DFT results

At the HSE level, orthorhombic K2CuAs in Cmcm, #63 shows a theoretical bandgap energy of 1.76 eV.
According to r²SCAN, the (001) surface of Ti8SnO in C2221 has a surface energy per unit area of 1.82 J/m^2.
At the r²SCAN level, the (510) surface of Ti4Os5Ge in C2/m shows a workfunction of 4.78 eV.
At the r²SCAN level, tetragonal WGe in P4/nmm, #129 shows a formation energy per atom of 0.11 eV atom⁻¹.
According to RPBE, trigonal PdAg4Au7 in P-3m1, #164 (remark: on (0001)) has a potential of zero charge (RPBE) of 0.35 V and an areal double-layer capacitance Cdl from DFT-RPBE of 13.9 μF/cm².
According to r2SCAN+U, tetragonal Sr2FeTiO6 in P4/mmm, #123 has a mean atomic volume of 11.7 Å³/atom.
At the r²SCAN level, CoRuAlSi in P4/nmm shows a modulus of rigidity of 131 GPa and a tensile modulus of 331 GPa.
According to r²SCAN, Hf9Zr12N22 in P-3m1 has an area-weighted mean surface energy from the Wulff construction of 0.33 J/m^2, a surface area fraction of the dominant form on the equilibrium crystal shape of 90 %, an equilibrium crystal shape (ECS) flatness of 15.86, a crystal elongation from the Wulff construction of 1 and a sphericity of the Wulff shape of 0.34.
At the HSE level, orthorhombic AgMgAuHfO4 in Pmma, #51 shows a theoretical direct band gap of 3.07 eV and a theoretical fundamental gap including spin–orbit effects of 2.49 eV.
According to r²SCAN, orthorhombic MgSi2O5 in Pbcn, #60 has a high-frequency dielectric constant ε∞ of 2.50, a lowest zone-centre optical mode frequency of 90 cm-1 and a top of the phonon spectrum at Γ with the LO–TO correction applied of 1244 cm-1.
At the r²SCAN level, orthorhombic YMgO in Cmce, #64 shows a formation energy per atom of -2.13 eV atom⁻¹.
At the HSE level, trigonal K2MgPd3S2 in P-3m1, #164 shows a theoretical direct band gap of 0.47 eV and a theoretical fundamental gap including spin–orbit effects of 0.45 eV.
At the r²SCAN level, an orthorhombic B6AsP5(031) slab in C222, #21 shows a surface energy per unit area of 1.99 J/m^2.
At the r²SCAN level, monoclinic Cs8(NO2)(N3)7 in Pc, #7 shows a modulus of rigidity of 6 GPa and a tensile modulus of 16 GPa.
At the HSE level, Li6YN3 in C2/m shows a theoretical bandgap energy of 2.88 eV.
At the r²SCAN level, monoclinic Nb6C5 shows a mean atomic volume of 12.2 Å³/atom. Experimentally, Nb6C5 (C2/m) has a volume of 12.00 Å³/atom (diffraction).